Calculated properties

Task: estimate the DFT (r2SCAN) result for Nb2InC in P-3m1.
Answer: formation energy per atom -0.41 eV per atom

Q: What does r2SCANh give for Ba3TeF4 in P4/mmm?
A: The calculated minimum direct energy gap is 3.34 eV and the density is 5.29 g/cm^3.

Task: estimate the DFT (r2SCAN) result for the Mg-Ir compound Mg3Ir in P63/mmc, #194.
Answer: mean atomic volume 17.2 Å³/atom
Measurements on it find a volume of 18.43 Å³/atom (diffraction).

Q: What does r2SCAN+rVV10 give for CsV2F7 in Cmcm?
A: The mean atomic volume is 15.6 Å³/atom.

Task: estimate the r2SCAN+rVV10 result for Ac2NiPdO6 in R-3.
Answer: magnetic moment 0.00 μB/atom

Q: What does rev-vdW-DF2 give for NaNbOCl4 in P1?
A: The exfoliation energy normalised by in-plane area is 10.6 meV/Å^2.

Task: estimate the DFT (r2SCAN) result for palladium(IV) fluoride in P41212, #92.
Answer: mean atomic volume 13.4 Å³/atom
When PdF4 (Fdd2) is measured, the volume is 12.57 Å³/atom (diffraction).

Task: estimate the r2SCAN+rVV10 result for RaBaSiS4 in Pnma.
Answer: calculated minimum direct energy gap 3.48 eV

Task: estimate the DFT (r2SCAN) result for LiLa2AsO6 in R-3, #148.
Answer: density 6.63 g/cm^3 and E_coh per atom 5.78 eV per atom

Task: estimate the DFT (r2SCAN) result for AcTh2O4N in R3m, #160.
Answer: density 9.82 g/cm^3, E_compound − E_competing phases 29 meV/atom and E_coh per atom 7.39 eV per atom

Q: What does hybrid DFT (HSE06) give for IrAsS in Pca21?
A: The calculated minimum direct energy gap is 3.07 eV.

Q: What does hybrid DFT (HSE06) give for barium scandium oxide (BaSc2O4) in Cmcm, #63?
A: The calculated minimum direct energy gap is 4.22 eV.

Q: What does PBE0 give for rubidium potassium cadmium fluoride (Rb2KCdF5) in P4/mmm, #123?
A: The mean atomic volume is 20.4 Å³/atom.

Task: estimate the DFT (r2SCAN) result for the Li-Au-Sn compound Li2AuSn in F-43m, #216.
Answer: calculated bandgap energy 0.00 eV

Q: What does DFT (r2SCAN) give for vanadium iron antimonide (VFeSb2) in P-3m1, #164?
A: The maximum local moment m_max is 2.55 μ_B, the magnetization is 0.00 T, the magnitude of the spin polarization at the Fermi level is 0.0 % and the lowest energy among non-FM spin configurations, referenced to FM is -58 meV per magnetic atom.

Q: What does DFT-PBE give for KI3 in R-3m?
A: The magnetic moment is 0.00 μB/atom.

Q: What does r2SCAN+U give for lithium nickel molybdenum oxide (Li2NiMoO4) in P2/c, #13?
A: The maximum local moment m_max is 1.66 μ_B, the magnetization is 0.00 T and the lowest energy among non-FM spin configurations, referenced to FM is -34.1 meV per magnetic atom.

Task: estimate the r2SCAN+rVV10 result for magnesium titanium bromide (MgTiBr6) in R-3, #148.
Answer: formation energy per atom -1.40 eV per atom

Task: estimate the PET-MAD, harmonic, on a structure that the potential relaxed and DFT didn't result for cesium copper cadmium selenide (CsCuCdSe2) in I-4m2, #119 (element: Cu).
Answer: wavenumber of the lowest-lying q = 0 optical phonon computed with an ML potential (negative for an unstable mode) 34 cm-1, highest zone-centre mode wavenumber from an ML force field neglecting LO/TO splitting 172 cm-1, minimum phonon frequency over cell-doubling q-points with a machine-learned interatomic potential (negative values denote imaginary frequencies) 20 cm-1, imaginary soft-mode frequency from an ML potential (most negative value, 0 if none) 0 cm-1, phonon ω_max (MLIP) 188 cm-1 and first moment of the normalised phonon DOS from a machine-learned potential 89 cm-1

Task: estimate the DFT (r2SCAN) result for magnesium nickel arsenide (MgNi4As2) in P42/mnm, #136.
Answer: mean atomic volume 13.3 Å³/atom

Task: estimate the DFT (r2SCAN) result for the Ca-Cu-Zn-Al compound Ca3Cu3ZnAl in Cmc21, #36.
Answer: mean atomic volume 20.8 Å³/atom

Task: estimate the DFT-PBE result for rubidium manganese phosphide (RbMnP) in P4/nmm, #129.
Answer: mean atomic volume 30.5 Å³/atom

Q: What does DFT (r2SCAN) give for EuMgSiO4 in I-4, #82?
A: The magnetic moment is 1.00 μB/atom.

Q: What does r2SCAN+U give for copper chromium fluoride (Cu3CrF12) in R-3c, #167?
A: The magnetic moment is 0.00 μB/atom.